compound  symmetry  system  theory  remark  result  measured
CsClF2  R-3m  -  HLE17  -  electron effective mass m* 2.73 mₑ  -
Ti4TaCrSi4  P3m1, #156  -  PET-OMat-S (machine-learned potential)  -  formation energy 0.10 eV per atom  -
CoIn2S4  I-4, #82  -  MACE-MPA-0 (machine-learned potential)  -  lowest zone-centre optic mode frequency (negative when imaginary) 81.67 cm^-1  -
Be3Hg3SeTe5  P3m1, #156  -  MACE-MPA-0 (machine-learned potential)  -  formation energy -0.21 eV per atom  -
Ba2Cu4Sn3Bi  P-4m2, #115  +2% (100) biaxial strain  OFR2  doubtful  DOS near E_F (about ±0.2 eV) 0.540 states/eV per atom  -
Pb3Hg2S5  C2/m, #12  -  LDA  -  calculated E_g 0.17 eV  -
Cr2TaZrC4  P2/m, #10  -  MACE-MPA-0 (machine-learned potential)  not the ground state  bulk modulus B_0 270 GPa  -
zinc metasilicate  Amm2, #38  -  G0W0+BSE  -  binding energy of the lowest Q = 0 exciton 0.834 eV; refractive index n at 589 nm with electron-hole interaction 1.635  ZnSiO3 (amorphous): refractive index = 1.65 (at 589 nm)
AlCo3  Pm-3m  +1.5% biaxial strain in the (001) plane  PBEsol  -  crystal density 7.703 g/cm3; average nearest-neighbor distance 2.478 angstrom; distance from cobalt to the closest atom in its first coordination shell 2.478 angstrom; longest center-to-vertex distance in the Co coordination polyhedron 2.531 angstrom; out-of-plane strain ε_⊥ for the (001) orientation -2.790 %  -
Ba4Au2BiP  Pmmm, #47  -  HSE06  -  lattice parameter a 5.729 angstrom; cell parameter along the b axis 5.728 angstrom; c-axis lattice parameter 8.150 angstrom; crystal density 7.345 g/cm3; average nearest-neighbor distance 3.485 angstrom; distance from gold to the closest atom in its first coordination shell 3.454 angstrom  -
CuSnSi2O6  R-3  -  rev-vdW-DF2  -  calculated E_g 0.00 eV  -
MnFe2Ni2Ir7  Cmm2, #35  -  HSE06  -  calculated E_g 0.00 eV  -
C6H10Cl4N4Pd  P-1, #2  pressurized to 1.5 GPa  rVV10  -  V/N 11.4 Å³ per atom  -
Ga4B3As7  R3m  -2% biaxial strain in the (0001) plane  HSE06  -  calculated lowest direct band-gap energy E_dir 1.240 eV; strain-induced change in total energy 10.10 meV per atom; mean in-plane stress σ_∥ (positive = tensile) -4.440 GPa  -
Tl2Cu2ZrSe4  C2/m  -  PBEsol0  -  calculated E_g 1.45 eV  -
Sc3AlO6  R3, #146  -  PBEsol  -  formation energy -3.47 eV per atom  -
Cu3VS4  I-42m, #121  -  PBEsol  -  calculated E_g 0.00 eV  Cu3VS4 (sulvanite type): optical gap = 1.3 eV (optical)
AuSi4P2  C2/m, #12  -  r2SCAN  -  formation energy 0.11 eV per atom  -
ordered ScTeCl0.5Br0.5  Cm, #8  -  HSE06+D3  -  V/N 34.9 Å³ per atom  -
Au8Bi2Sb  C2/m, #12  -  PBEsol  -  DOS near E_F (about ±0.4 eV) 0.373 states/eV per atom  -
LuSbO4  I41/amd  -  HSE06  doubtful: two programs disagree under PBEsol  average nearest-neighbor distance 1.935 angstrom; average distance from the Sb site to its 4 nearest neighbors 1.871 angstrom  -
ordered Cd1.5Zn0.5Ag  Cmmm, #65  -  OFR2  -  DOS near E_F (about ±0.4 eV) 0.255 states/eV per atom  -
AuGaO2  P6_3/mmc, #194  in the AgGaO2 lattice  PBEsol  -  average nearest-neighbor distance 2.017 angstrom; average distance from the Au site to its 2 nearest neighbors 2.082 angstrom  -
AgCdGaTe2Se  Cc, #9  -1.5% (100) biaxial strain  r2SCAN  -  strain-induced change in total energy 3.682 meV per atom; mean in-plane stress σ_∥ (positive = tensile) -1.244 GPa  -
BaGe7P10  P1  -  PBEsol  -  electron effective mass m* 0.37 mₑ  -
Hf2Ge  I4/mcm  -  EV93  -  DOS near E_F (about ±0.2 eV) 0.382 states/eV per atom  -
Y3ScO6  R3, #146  +0.8% uniaxial deformation along [0001]  HSE06  -  V/N 13.7 Å³ per atom  -
Ti3Cu4  I4/mmm, #139  -2.4% (001) biaxial strain  PET-OMat-S (machine-learned potential)  -  V/N 13.7 Å³ per atom  unstrained Ti3Cu4 (I4/mmm): volume = 13.86 Å³/atom (diffraction)
Ti4PtGa  I422, #97  +0.8% (110) biaxial strain  SevenNet-l3i5 (machine-learned potential)  -  V/N 17.0 Å³ per atom  -
Ge5Se7  C2/m, #12  -  PET-OMat-S (machine-learned potential)  doubtful: it relaxed to a cell whose proportions differ from the given one's by over 8%; without LO-TO splitting  highest Γ-point phonon frequency 232 cm^-1  -
C10Br8N2  P2_1/c, #14  -  r²SCAN+D3(BJ)  -  hole effective mass (harmonic mean over directions) 3.640 mₑ  -
Ta2MnRu  P4/mmm  -  PBEsol+SOC  -  DOS near E_F (about ±0.2 eV) 0.866 states/eV per atom; highest spin moment of any atom 0.192 Bohr magnetons; maximum absolute local orbital moment 0.001 Bohr magnetons  -